## Fe2CuAuO4 [P-6m2, no. 187], under biaxial strain of +2.4% in the (0001) plane
PET-OMat-S (machine-learned potential) results
volume: 13 Å³ per atom

## Ba2HfOS3 [Immm], -0.5% biaxial strain in the (001) plane
DFT (PBEsol) results
volume: 23 Å³ per atom

## Al2Cu2AgPt3 [Pmmm, no. 47]
DFT (LDA) results
volume: 14 Å³ per atom

## Ag3Pt [Pm-3m, no. 221]
optB86b-vdW results
volume: 17 Å³ per atom

## AuPb2O2I [R-3m, no. 166]
DFT (r2SCAN) results
volume: 25 Å³ per atom

## Ge2N2O [Imm2]
MACE-MPA-0 (machine-learned potential) results
volume: 14 Å³ per atom
expt.: Ge2N2O (Cmc21): volume = 13.68 Å³/atom (diffraction)

## gamma-ZrH [P42/mmc], +1.6% biaxial strain in the (001) plane
DFT (r2SCAN) results
volume: 13 Å³ per atom
expt.: unstrained ZrH (P42/mmc): volume = 13.01 Å³/atom (diffraction)

## MgCaRb2Sb2 [P-4m2, no. 115]
hybrid DFT (HSE06) results
volume: 38 Å³ per atom